First-principles data

When Ag2CuBi (P3m1) is calculated with MACE-MPA-0 (machine-learned potential), the elastic constant C44 is 7.53 GPa, the Poisson's ratio (Hill average) is 0.442, the longitudinal speed of sound in a polycrystal is 2.697 km/s, the transverse speed of sound in a polycrystal is 0.872 km/s and the elastic Debye temperature is 107.4 K. We ran MACE-MPA-0 (machine-learned potential) on CuGa2SiN4 (P-6m2) ((0001) biaxial strain, ε = +1.5%) and found that its energy relative to the unstrained cell is 6.252 meV/atom and its mean in-plane stress, positive in tension is 6.125 GPa. We ran PET-OMAD-S (machine-learned potential) on PbCdHgSn2S5 (I4mm) and found that its volume is 23 Å³ per atom. When the lanthanum aluminum arsenide La2AlAs3 (P-6m2) is calculated with PET-OMAD-S (machine-learned potential), the volume is 25 Å³ per atom. We ran PBEsol on the tungsten chromium oxide WCr3O12 (Pm) and found that its theoretical smallest direct gap is 1.364 eV. When Tb2Co14Al3 intermetallic (R-3m) is calculated with PBE, the formation energy is -0.2 eV per atom. When the aluminum indium oxide AlInO3 (R3c) is calculated with MACE-MPA-0 (machine-learned potential), the volume is 11 Å³ per atom. When Fe2CoNi intermetallic (P4/mmm) is calculated with LDA, the density of states at the Fermi level is 1.214 states/eV per atom, the mean Fermi velocity is 2.834 10⁵ m/s, the spin polarisation near the Fermi level is -23.37 % and the largest spin moment on one atom is 2.473 μB. When AlB2N3 (Cmc2_1) ((010) biaxial strain, ε = -0.8%) is calculated with r²SCAN, the lattice constant a is 2.701 Å, the lattice constant b is 14.66 Å, the lattice constant c is 4.327 Å, the density is 3.511 g/cm³, the mean distance to the nearest neighbour is 1.608 Å and the shortest distance from B to its first shell of neighbours is 1.561 Å. Experimentally, LaCuSi (P63/mmc) has a volume of 21.41 Å³/atom (diffraction). We ran PBEsol on LaCuSi (P63/mmc) and found that its volume is 21 Å³ per atom. We ran PBE+D3(BJ) on MoW3S8 (Imm2) (+1.6% biaxial strain in the (001) plane) and found that its volume is 18 Å³ per atom. When tetragonal HfO2 is calculated with PBE (remark: doubtful), the lowest optical phonon at the zone centre (negative if imaginary) is 41.60 cm⁻¹ and the birefringence (extraordinary less ordinary index) is -0.119. When BaMn2As2 (I4/mmm) (spins ferromagnetic) is calculated with PBEsol, the net magnetic moment is 0.7 μB per atom. We ran PBEsol on the tantalum niobium oxide TaNbO5 (Pm) ((001) biaxial strain, ε = -0.8%) (remark: doubtful) and found that its mean electron effective mass is 0.72 electron masses. When HfGeSi2O8 (P2) is calculated with r²SCAN, the mean electron effective mass is 0.54 electron masses. When wurtzite AlSb ((10-10) biaxial strain, ε = +2%) is calculated with PBE, the energy relative to the unstrained cell is 7.493 meV/atom and the mean in-plane stress, positive in tension is 1.962 GPa. We ran MACE-MPA-0 (machine-learned potential) on Ni5CuBi2 (Amm2) and found that its volume is 15 Å³ per atom. We ran PBEsol on Pt2Mo-type VNi2 ((010) biaxial strain, ε = +0.75%) and found that its longest distance from Ni to its first shell of neighbours is 2.533 Å and its strain normal to the (010) plane is -0.987 %. We ran PBE on Sn4PbGe3 (Pm) and found that its volume is 33 Å³ per atom. When Hf2Au3Ga3 (Amm2) is calculated with MACE-MPA-0 (machine-learned potential) (remark: without LO-TO splitting), the highest zone-center phonon frequency is 163 cm⁻¹. We ran PET-OMAD-S (machine-learned potential) on Na2O (Pn-3m) (remark: without LO-TO splitting) and found that its highest zone-center phonon frequency is 438 cm⁻¹. When the sodium thallium selenide NaTlSe2 (I-4m2) is calculated with r²SCAN+D4 (remark: doubtful), the mean Fermi velocity is 8.364 10⁵ m/s. We ran PET-OMat-S (machine-learned potential) on ordered Ta0.5Nb0.5C (P-6) and found that its lowest optical phonon at the zone centre (negative if imaginary) is 115.1 cm⁻¹. When TiW intermetallic (Cmmm) (uniaxially strained by +3.6% along [001]) is calculated with EAM (force field), the energy relative to the unstrained cell is 16.48 meV/atom and the uniaxial stress, positive in tension is 8.598 GPa.